BaPd2S4 (P21/m, No. 11) was studied in HSE06, where its theoretical smallest direct gap equals 2.095 eV.
Within HSE06+D3(BJ), C4Br6 (C2/m, No. 12) is found to have a theoretical smallest direct gap of 4.442 eV and a hole mass (harmonic mean over directions) of 1.681 m_e.
Within LDA+SOC, beryllium chloride (BeCl2) (Ibam, No. 72) (constrained to the BeBr2 lattice) is found to have a theoretical smallest direct gap of 6.061 eV.
Sr5Bi2OTe (P4/mmm) was studied in PBEsol+D3(BJ) (remark: doubtful: the result may owe much to the strain of another method's geometry), where its theoretical smallest direct gap equals 0.802 eV.
tetracyanoethylene (C6N4) (P21/c, No. 14) was studied in HSE06+D3(BJ), where its theoretical smallest direct gap equals 3.031 eV.
Within r2SCAN, Sr2BiTaO6 (Fm-3m, No. 225) (constrained to the Ba2BiTaO6 lattice) is found to have a theoretical smallest direct gap of 2.764 eV.
cubic K2SnCl6 (Fm-3m) was studied in HSE06, where its theoretical smallest direct gap equals 3.781 eV.
LaYCu2O4 (P-3m1, No. 164) was studied in PBEsol, where its theoretical smallest direct gap equals 2.559 eV.
Within GW (G₀W₀@r2SCAN), Cs2NaLi2Br5 (P1, No. 1) (+3% [100] uniaxial strain) is found to have a theoretical smallest direct gap of 6.769 eV.
CaZnO2 (P21/m) (at 2 GPa) was studied in HSE06, where its theoretical smallest direct gap equals 4.108 eV.
Cd3Be5S4Se4 (P3m1, No. 156) (at p = 16 GPa) was studied in HSE06, where its theoretical smallest direct gap equals 1.274 eV and its hole mass (harmonic mean over directions) equals 0.404 m_e.
Rb3Ag3As2 (R-3m, No. 166) (constrained to the K3Ag3As2 lattice) was studied in PBEsol, where its theoretical smallest direct gap equals 1.068 eV.
Within HSE12s, wurtz-stannite Ag2HgGeS4 is found to have a theoretical smallest direct gap of 1.479 eV and a median energy of the optical transitions of 6.227 eV.
Within r2SCAN+D3(BJ), carbon ditelluride (CTe2) (Pbcn, No. 60) ((001)-plane biaxial strain: +0.8%) is found to have a theoretical smallest direct gap of 1.117 eV.
Within GW (G₀W₀@r2SCAN), CuInSi2O6 (R3) is found to have a theoretical smallest direct gap of 2.350 eV.
Within HSE06+D3, Nb2O5 (P-1) (at 4 GPa) is found to have a theoretical smallest direct gap of 4.400 eV and a hole mass (harmonic mean over directions) of 2.066 m_e. Experimentally, Nb2O5 (orthorhombic, Pbam) at ambient pressure has a band gap of 3.5 eV.
TeAsI (P3m1, No. 156) was studied in evGW0@r2SCAN, where its theoretical smallest direct gap equals 1.734 eV.
Within HSE06, CsZnIrCl6 (P312) is found to have a theoretical smallest direct gap of 3.947 eV.
Within HSEsol, Pb4SnS4Te (I4mm, No. 107) (+1% [100] uniaxial strain) is found to have a theoretical smallest direct gap of 0.854 eV.
Au2HfSSe2 (C2/m, No. 12) was studied in HSE06, where its theoretical smallest direct gap equals 1.299 eV and its median energy of the optical transitions equals 4.637 eV.
In7AlSb8 (Amm2) (-3% uniaxial strain along [010], other dimensions held) was studied in TM, where its theoretical smallest direct gap equals 0.215 eV.
Cd2Zn4S2TeSe3 (Cm, No. 8) (+1% [001] uniaxial strain) was studied in HSE06, where its theoretical smallest direct gap equals 1.717 eV, its energy relative to the unstrained cell equals 0.442 meV/atom and its uniaxial stress, positive in tension equals 0.673 GPa.
Within r2SCAN+rVV10, GeAs2Te4 (R-3m, No. 166) ((0001)-plane biaxial strain: +1%) is found to have a theoretical smallest direct gap of 0.269 eV.
Within HSE06, SrMgO4 (C2) (+1% biaxial strain in the (100) plane) is found to have a theoretical smallest direct gap of 5.255 eV, a hole mass (harmonic mean over directions) of 1.834 m_e, a median energy of the optical transitions of 12.34 eV, an energy relative to the unstrained cell of 1.247 meV/atom and a mean in-plane stress, positive in tension of 1.948 GPa.
BaMgO2 (P4/nmm, No. 129) was studied in HSE06, where its theoretical smallest direct gap equals 4.394 eV.
Sr2SnO4 (Fddd) was studied in SG4, where its theoretical smallest direct gap equals 2.472 eV. Measurements on Sr2SnO4 (Cmce) find an optical gap of 4.6 eV (roughly, at an unstated temperature, by optical absorption).
Sc5In2N7 (C2/m, No. 12) (C2/m configuration, 33% heteroatomic pairs) was studied in WC, where its theoretical smallest direct gap equals 0.905 eV.
Cd2Zn5S7 (R3m, No. 160) was studied in r2SCAN, where its theoretical smallest direct gap equals 2.004 eV.
Within HSE06, MgHg7S4Se4 (P3m1, No. 156) is found to have a theoretical smallest direct gap of 0.226 eV.
Within HSE06, Al2Ti2O7 (C2/c, No. 15) is found to have a theoretical smallest direct gap of 5.453 eV.
Within DD-r2SCANH, Sr2ScO3F (P4/nmm) is found to have a theoretical smallest direct gap of 6.745 eV.
6H-silicon carbide (+5.4% shear, axes [11-20] and [1-100]) was studied in GFN1-xTB (tight binding), where its theoretical smallest direct gap equals 2.855 eV. In the lab, unstrained SiC (3C, F-43m) shows a smallest direct gap of 6.0 eV (298 K).